Simulation summary

cubic Li2PtAl (F-43m) was studied in DFT-PBEsol, where its volume equals 13.5 Å³/atom. Experimentally, it has a volume of 13.47 Å³/atom (diffraction).
CuAu-ordered GaP0.5As0.5 was studied in DFT (LDA), where its volume equals 21.1 Å³/atom.
monoclinic Pb3SnSeSTe2 (Pm) (Pm site ordering, fraction of unlike pairs = 20%) was studied in DFT-r2SCAN, where its volume equals 31.1 Å³/atom.
Within DFT (LDA), trigonal Al3P2As (P3m1) is found to have a volume of 20.8 Å³/atom.
Within rigid-ion Morse (force field), rutile tin dioxide is found to have a volume of 12.0 Å³/atom. In the lab, it shows a volume of 11.91 Å³/atom (diffraction).
rhombohedral Hg4SnSe2Te3 (R3m) was studied in DFT-PBEsol, where its volume equals 26.0 Å³/atom.
tetragonal HfTiN (P4/nmm) was studied in DFT-PBEsol, where its volume equals 13.4 Å³/atom.
Within DFT-r2SCAN, orthorhombic PbMgSn3Se2Te3 (Amm2) (biaxially strained by -1% in the (001) plane) is found to have a volume of 29.4 Å³/atom.